Simulation summary

Co5Pd3 (C2/m) | DFT (PBEsol) | a 8.502 Å | unit cell dimension b 2.604 Å | lattice parameter c 8.946 Å | mass per unit volume 10.48 g/cm³ | mean NN distance 2.507 Å | lattice parameter β (conventional cell) 100.9 degrees
ZrTi4V2N7 (R3m) | DFT (PBE) | a 3.014 Å | lattice parameter c 51.72 Å | mass per unit volume 5.911 g/cm³ | mean NN distance 2.114 Å
Os2FeO6 (No. 14) | PBE+U | a 7.494 Å | unit cell dimension b 4.750 Å | lattice parameter c 5.588 Å | lattice parameter β (conventional cell) 97.30 degrees
rock salt RbBr (No. 225) | DFT (PBEsol) | a 6.848 Å | mass per unit volume 3.421 g/cm³ | mean NN distance 3.424 Å | shortest Rb nearest-neighbour distance 3.424 Å | maximum first-shell bond length around rubidium 3.424 Å; vs experiment: a = 6.87 Å (NaCl structure), density 3.35 g/cm³ (single crystal, 300 K)
ordered In0.75Ga0.25Se (No. 156) | PBE+D3(BJ) | a 3.962 Å | lattice parameter c 16.59 Å | mass per unit volume 5.373 g/cm³ | mean NN distance 2.615 Å | shortest In nearest-neighbour distance 2.626 Å | maximum first-shell bond length around indium 2.789 Å
ZrWC2 (P-6m2), -1% biaxial strain in the (0001) plane | DFT (PBEsol) | a 3.004 Å | lattice parameter c 5.802 Å | mass per unit volume 10.95 g/cm³ | mean NN distance 2.221 Å | shortest Zr nearest-neighbour distance 2.348 Å | maximum first-shell bond length around zirconium 2.348 Å
MgCoF4 (No. 65) | DFT (PBEsol) | a 6.547 Å | unit cell dimension b 6.576 Å | lattice parameter c 3.116 Å | mass per unit volume 3.942 g/cm³ | mean NN distance 1.992 Å
Li3FeN2 (No. 72), ε_[010] = +2.4%, uniaxial | DFT (PBEsol) | a 4.745 Å | unit cell dimension b 9.624 Å | lattice parameter c 4.605 Å | mass per unit volume 3.306 g/cm³ | mean NN distance 1.984 Å | shortest N nearest-neighbour distance 1.894 Å; vs experiment: Li3FeN2 (Ibam): a = 4.872, b = 9.677, c = 4.792 Å (powder, X-ray diffraction, on the paper's own axes)
ordered Ba0.5Sr0.5TiO3 (No. 123), ε_[110] = -1.6%, uniaxial | DFT (PBEsol) | a 3.912 Å | lattice parameter c 7.903 Å | mass per unit volume 5.721 g/cm³ | mean NN distance 2.112 Å | shortest O nearest-neighbour distance 1.936 Å | maximum first-shell bond length around oxygen 2.015 Å
NbMoO5 (Amm2) | DFT (PBE) | a 3.822 Å | unit cell dimension b 3.844 Å | lattice parameter c 13.11 Å | mass per unit volume 4.636 g/cm³ | mean NN distance 1.905 Å | shortest O nearest-neighbour distance 1.817 Å
orthorhombic NiGe (No. 62) | DFT (PBEsol) | a 5.319 Å | unit cell dimension b 3.443 Å | lattice parameter c 5.733 Å | mass per unit volume 8.308 g/cm³ | mean NN distance 2.324 Å | shortest Ge nearest-neighbour distance 2.324 Å; vs experiment: a = 5.381, b = 3.428, c = 5.811 Å (on the paper's own axes)
Fe3Co4Ni5 (No. 25) | DFT (PBEsol) | a 3.483 Å | unit cell dimension b 3.484 Å | lattice parameter c 10.45 Å | mass per unit volume 9.123 g/cm³ | mean NN distance 2.453 Å | shortest Fe nearest-neighbour distance 2.443 Å